Within evGW0@r2SCAN, Rb4NaLiB2P4 in Cm (on the lattice of K4NaLiB2P4) is found to have a calculated band gap of 3.2 eV.
Within DFT (PBEsol), strontium ruthenium sulfide (SrRuS3) in Pnma is found to have a calculated band gap of 0.0 eV.
Within r2SCAN+rVV10, Br2 Cr2 O1 S1 in Pmmn (under 1.5 GPa) (remark: doubtful) is found to have a calculated band gap of 0.9 eV.
Au6InSb in Pmm2 (-3% uniaxial strain along [100]) was studied in DFT-LDA, where its calculated band gap equals 0.0 eV.
Within DFT (r2SCAN), Ru4RhNi intermetallic in P3m1 (under 2.5 GPa) is found to have a calculated band gap of 0.0 eV.
ordered MgSe0.5S0.5 in P-4m2 (-3% axial strain along [100] at fixed cross-section) was studied in PBEsol+D3(BJ), where its calculated band gap equals 2.8 eV.
Within HSE06@PBE, Cd4 O8 Si1 Sn1 in P2/m (under 1.5 GPa) is found to have a calculated band gap of 2.2 eV.
MnAl2Ga in P63/mmc (spins up-down-up-down) was studied in DFT (r2SCAN), where its calculated band gap equals 0.0 eV.
Within optPBE-vdW, Ga2Al4Sb3As3 in P3m1 is found to have a calculated band gap of 0.2 eV.
Al4 Ca1 Mg4 N8 Sr1 in P1 (under biaxial strain of +0.75% in the (001) plane) was studied in r2SCANh, where its calculated band gap equals 3.6 eV.
C10H6O6 in C2/c was studied in DD-PBE0, where its calculated band gap equals 4.6 eV.
Within DFT (PBEsol), magnesium zinc telluride (MgZn5Te6) in P3m1 is found to have a calculated band gap of 1.3 eV.
MoWFe2As4 in Pm was studied in DFT (r2SCAN), where its calculated band gap equals 0.0 eV.
S1 Se1 Sn1 in Pm was studied in rev-vdW-DF2, where its calculated band gap equals 0.6 eV. Experimentally, S1 Se1 Sn1 (alloy, P-3m1) has a band gap of 1.59 eV (nanostructure, diffuse reflectance).
Within MS-PBEl, Ge1 Si1 Ta1 in P3_112 (-2.4% axial strain in the [0001] direction) is found to have a calculated band gap of 0.0 eV. Experiment gives unstrained Ge1 Si1 Ta1 (phase not stated) a band gap of 0 eV (metallic, no gap).
manganese cobalt aluminum germanide (Mn2Co4AlGe) in R-3m was studied in optB88-vdW, where its calculated band gap equals 0.0 eV.
C4 Mo1 Si1 W2 in P3m1 (ordering with P3m1 symmetry, 40% of pairs unlike) was studied in hybrid DFT (HSE06), where its calculated band gap equals 0.0 eV.
iron boride (FeB) in Cmcm (+1.5% axial strain in the [010] direction) was studied in DFT (PBEsol), where its calculated band gap equals 0.0 eV. When unstrained FeB (Pnma) is measured, the band gap is 0 eV (a metal, no gap).
cadmium mercury zinc telluride (CdHg2ZnTe4) in I-4 was studied in sX-LDA, where its calculated band gap equals 0.7 eV.
Within B3LYP, cesium lead iodide (CsPbI3) in Cmcm (under biaxial strain of +1.6% in the (001) plane) is found to have a calculated band gap of 3.5 eV.
TiSn2S3Se3 in R3 was studied in r2SCAN+D3(BJ), where its calculated band gap equals 0.3 eV.
Within hybrid DFT (HSE06), Cd3 S2 Se1 in R3m is found to have a calculated band gap of 1.7 eV.
niobium oxide (NbO2) in I4_1/amd was studied in DFT (PBEsol), where its calculated band gap equals 0.0 eV. In experiments on NbO2 (I41/a), the band gap is 0.88 eV.
SiC in P3m1 (+2% biaxial strain in the (11-20) plane) was studied in evGW0@r2SCAN, where its calculated band gap equals 2.6 eV. In the lab, unstrained SiC (4H polytype, P63mc) shows a band gap of 3.26 eV.
strontium bismuth oxide (SrBi2O4) in C2/m was studied in HSE06+D3, where its calculated band gap equals 4.0 eV.
Within HSE12s, CaLaIrPt intermetallic in Amm2 is found to have a calculated band gap of 0.0 eV.
ytterbium strontium titanium oxide (YbSrTi2O6) in I-42m (under 4 GPa) was studied in DFT (PBEsol) (remark: 4f levels left out), where its calculated band gap equals 2.3 eV.
VRu3 intermetallic in P6_3/mmc (sheared by +3.6% between the [0001] and [11-20] axes) was studied in hybrid DFT (HSE06), where its calculated band gap equals 0.0 eV.
Within OFR2, PtNi6Cu in P4/mmm is found to have a calculated band gap of 0.0 eV.
Pb3CdSe4 in I4/mmm (at 8 GPa) was studied in M06-SX, where its calculated band gap equals 0.2 eV.
Within PBEsol+D3+SOC, fcc Ar in Fm-3m is found to have a calculated band gap of 8.5 eV. Experimentally, it has a band gap of 14.17 eV (solid, exciton absorption spectrum).
Within hybrid DFT (HSE06), hafnium ruthenium palladium arsenide (Hf2RuPdAs2) in I-42d (remark: doubtful: two programs disagree under PBEsol) is found to have a calculated band gap of 0.9 eV.